{"formula": "theta-Al₂O₃", "sg": "C2/m", "xc": "r²SCAN", "lattice parameter a [Å]": 11.80, "b [Å]": 2.909, "cell parameter along the c axis [Å]": 5.619, "mass density [g/cc]": 3.621, "⟨d_NN⟩ [Å]": 1.785, "angle β between the conventional lattice vectors a and c [°]": 104.1, "experiment": "a = 11.795, b = 2.91, c = 5.621 Å (powder, diffraction structure refinement, on the paper's own axes), density = 3.56 g/cm³ (θ, 293 K)"}
{"formula": "AlNbO₄", "sg": "I4₁md", "case": "(100) facet, 9.7 Å film", "xc": "HSE", "γ_surf [J/m^2]": 0.95}
{"formula": "ScHfIrPd", "sg": "F4̄3m", "case": "(110) facet, 9.2 Å film", "xc": "r²SCAN+SOC", "theoretical E_gap [eV]": 0.00}
{"formula": "Sr₂Au₂Al", "sg": "Fdd2", "case": "(100) facet, 8.1 Å film", "xc": "r²SCAN", "⟨d_NN⟩ [Å]": 2.805, "film thickness t from the outermost nuclear positions [Å]": 7.428, "minimum distance between any two atoms [Å]": 2.526}
{"formula": "Ag₂Te₂S", "sg": "C2/m", "xc": "r²SCAN", "lattice parameter a [Å]": 17.34, "b [Å]": 4.326, "cell parameter along the c axis [Å]": 7.287, "mass density [g/cc]": 6.113, "⟨d_NN⟩ [Å]": 2.562, "angle β between the conventional lattice vectors a and c [°]": 90.92}
{"formula": "NiAu₂", "sg": "I4/mmm", "case": "Pd on the Au site, 1 in 18", "xc": "r²SCAN", "remark": "doubtful", "spin polarization near E_F [%]": -22.65, "net μ_spin per cell [μB]": 2.848}
{"formula": "V₁₂Cr₂FeRu", "sg": "I4/mmm", "xc": "GGA-PBEsol", "cell volume per atom [Å^3/atom]": 12.4}
{"formula": "SiSn", "sg": "Pmm2", "case": "C on the Sn site (site 4 of 6), 4.17% C", "xc": "r²SCAN", "lattice parameter a [Å]": 4.172, "b [Å]": 4.208, "cell parameter along the c axis [Å]": 17.89, "average nearest-neighbor distance at the 4-coordinate dopant site [Å]": 2.258, "lattice volume change on a per-atom basis [%]": -3.132}
{"formula": "Hf2VSnSe8", "sg": "P2/m", "xc": "rVV10", "remark": "not the ground state", "cell volume per atom [Å^3/atom]": 25.0}
{"formula": "TaNb5In2", "sg": "I4/mmm", "xc": "optB88-vdW", "density of states N(E) averaged over approximately E_F ± 0.4 eV [states/eV per atom]": 0.686, "mixing enthalpy with respect to P4/mmm Ta₃In and P4/mmm Nb₃In [meV atom⁻¹]": -7.842}
{"formula": "TiW₇", "sg": "P4̄m2", "case": "Zr on the Ti site, 1 in 4", "xc": "r²SCAN+SOC", "remark": "doubtful: it includes the strain energy of another functional's geometry", "ΔE_sub [eV]": 0.80}
{"formula": "CuGaAl", "sg": "P4/nmm", "case": "(101) facet, 9.9 Å film", "xc": "GAM", "electron work function [eV]": 3.99}